Calculated properties

We ran r2SCAN+D4 on C10H10F6IN2P in C2/m ((100) biaxial strain, ε = -1.5%) and found that its volume is 11.6 Å3/atom. In the lab, unstrained C10H10F6IN2P (C2/m) shows a volume of 12.51 Å³/atom (240 K, diffraction).

We ran MACE-MPA-0 (machine-learned potential) on Fe2Co3Pt2Ni in Pmm2 and found that its volume is 12.5 Å3/atom.

When Ca2Pd4As3Sb in P-4m2 is calculated with DFT (r2SCAN), the volume is 19.9 Å3/atom.

When Ba5Cd in C2/m is calculated with DFT (r2SCAN), the volume is 56.1 Å3/atom.

When AgIn6Sn in P4/mmm is calculated with r2SCAN+SOC, the volume is 24.9 Å3/atom.

When ErOCl in P4/nmm is calculated with DFT (PBEsol), the volume is 16.0 Å3/atom.

When Hf2TaS5Te in P3m1 ((0001) biaxial strain, ε = +0.8%) is calculated with r2SCAN+D3(BJ), the volume is 22.7 Å3/atom.

We ran MACE-MPA-0 (machine-learned potential) on LiIrSi2O6 in R3 and found that its volume is 8.7 Å3/atom.

We ran MACE-MPA-0 (machine-learned potential) on SrAg3Ga in I4mm (remark: doubtful: it relaxed to a cell whose proportions differ from the given one's by over 8%) and found that its volume is 23.6 Å3/atom.

When Sb8Se5STe6 in Cm is calculated with rev-vdW-DF2, the volume is 29.5 Å3/atom.

When Hf2SnO in Fdd2 is calculated with DFT (r2SCAN), the volume is 18.2 Å3/atom.

When Pt4S in P-421c is calculated with MACE-MPA-0 (machine-learned potential) (remark: doubtful: it relaxed to a cell whose proportions differ from the given one's by over 8%), the volume is 15.3 Å3/atom.

We ran r2SCAN+rVV10 on PbGe6Se3Te4 in R3m and found that its volume is 26.0 Å3/atom.

When Ir2Pd2CoNi3Si4 in Fmm2 is calculated with SevenNet-l3i5 (machine-learned potential), the volume is 12.7 Å3/atom.

We ran DFT (r2SCAN) on AuPd2Sn2 in Pmma and found that its volume is 19.1 Å3/atom.

When CsHgGaF6 in P312 is calculated with PET-OMat-S+D3(BJ) (machine-learned potential), the volume is 20.2 Å3/atom.

When Cu2HgGeTe4 in Ama2 is calculated with DFT (PBEsol), the volume is 28.2 Å3/atom.

When Li3VO4 in I-42m is calculated with DFT (r2SCAN), the volume is 10.5 Å3/atom. Experimentally, Li3VO4 (Pmn21) has a volume of 10.65 Å³/atom (diffraction).

When SO3 in P21/c ((001) biaxial strain, ε = +1%) is calculated with rev-vdW-DF2, the volume is 13.3 Å3/atom. As measured, unstrained SO3 (P21/c) has a volume of 13.78 Å³/atom (diffraction).

We ran DFT (r2SCAN) on HfWZr2C4 in R-3m and found that its volume is 12.1 Å3/atom.

We ran DFT (PBEsol) on hexagonal WC in P-6m2 and found that its volume is 10.3 Å3/atom. In experiments on it, the volume is 10.32 Å³/atom (diffraction).

When Hg3WN4 in I-42m (-1% uniaxial strain along [001]) is calculated with DFT (PBEsol), the volume is 15.7 Å3/atom.

When Ni5TiS2 in I4/mmm is calculated with r2SCAN+rVV10, the volume is 13.6 Å3/atom.

When TiNi3Ge2 in P63/mmc is calculated with DFT (r2SCAN), the volume is 12.6 Å3/atom.